Crystal; Space group; Method; Remark; Result
ScCrBr6; P-31c, #163; a test of r2SCAN+rVV10's magnetic order (no splitting calculated); -; average altermagnetic spin splitting (HSE06) 0.000 eV
Sc2Sb3Te3I9; P31m, #157; r2SCAN+rVV10; -; mean atomic volume 38 A^3/atom
Ca3TlN; Pm-3m; r2SCAN meta-GGA; -; ΔHf -0.8 eV atom⁻¹
Cs10Cu9Cl20; P-1, #2; r2SCAN meta-GGA; the magnetic order is undecided; "max. atomic moment 0.36 μ_B; magnetization 0.00 T"
ThNTe2; Cmcm, #63; optB86b-vdW; -; "D_calc 7.97 g/cm^3; ΔE vs. competing phases 83 meV atom⁻¹; N(EF) 0.25 per eV per atom"
Mg(OH)2·3H2O; Cc; r2SCAN+rVV10; -; mean atomic volume 7 A^3/atom
Na2Ca3Sb4; P2_1, #4; r2SCAN+rVV10; -; ΔHf -0.9 eV atom⁻¹
CoCrCl4; P2_12_12, #18; r2SCAN+U+rVV10; -; calculated smallest valence-to-conduction band separation at the same k-point 1.27 eV
CrAsO4 (chromic arsenate); P2_1/c, #14; r2SCAN+U; -; "max. atomic moment 2.39 μ_B; magnetization 0.00 T; energy gain of the FM state over the most stable alternative spin configuration -14 meV per magnetic atom"
ThFe2B2; I4/mmm, #139; DFT (PBEsol); -; ΔHf -0.5 eV atom⁻¹
spinel cadmium aluminum oxide; -; r2SCAN+rVV10; -; mean atomic volume 10 A^3/atom
CeCu3Mn4O12; Im-3, #204; derived from a Pourbaix diagram (r2SCAN, with tabulated energies of ions and oxides); -; worst-case Pourbaix instability ΔG_pbx normalised per manganese atom (pH = 14, E = 0.6 to 1.5 V) 0.90 eV